Simulation summary

[rSCAN] LiCo₆B₄ (space group P-6m2): calculated band gap = 0.00 eV
[r²SCAN] RbNb₂O₅ (space group Cmmm), (001) biaxial strain, ε = -2.25%: average volume per atom = 12.2 A^3/atom
[PBEsol] Cs₂LiGaCl₆ (space group R-3m): formation energy per atom = -1.73 eV per atom
[PET-OMat-S (machine-learned potential)] YAu₄In (space group F-43m): bulk modulus B0 = 104 GPa
[LDA] TiMoSSe3 (space group P3m1) (remark: doubtful: it includes the strain energy of another functional's geometry): formation energy per atom = -0.93 eV per atom
[PBEsol] B1 silicon carbide, (001) biaxial strain, ε = +1%: softest optical mode frequency at q = 0 (negative if unstable) = 361.2 cm⁻¹
[LDA] graphite (carbon) (space group P6₃/mmc), (0001) biaxial strain, ε = +3%: average volume per atom = 9.0 A^3/atom [experimental value: unstrained C (P63/mmc): volume = 8.82 Å³/atom (diffraction)]
[r2SCAN+rVV10] VSn₂S₅Se (space group P3m1), under uniaxial strain of -2.4% in the [1-100] direction: average DOS within approximately ±0.2 eV of the Fermi level = 0.176 states/eV per atom, degree of spin polarisation around EF = 79.02 %, maximum site-projected spin moment = 1.380 Bohr magnetons